Crystal; Symmetry; System; Theory; Remark; Highest-frequency Γ mode without LO–TO splitting [1/cm]; measured
tetragonal lanthanum orthoniobate; -; +1.5% axial strain in the [001] direction; DFT (r2SCAN); without LO-TO splitting; 808; unstrained LaNbO4 (monoclinic fergusonite, C2/c): highest zone-centre phonon 803.4 cm⁻¹ (powder, 300 K, Raman spectroscopy)
BaCaNi; P21/m; -; DFT (r2SCAN); without LO-TO splitting; 184; -
InPbI2Br; Cm; lattice parameters set to InSnI2Br values; DFT (r2SCAN); without LO-TO splitting; 133; -
pyrite-type PtSb2; Pa-3; -; DFT (r2SCAN); without LO-TO splitting; 200; highest zone-centre phonon 202 cm⁻¹ (single crystal, 295 K, far-infrared reflectivity)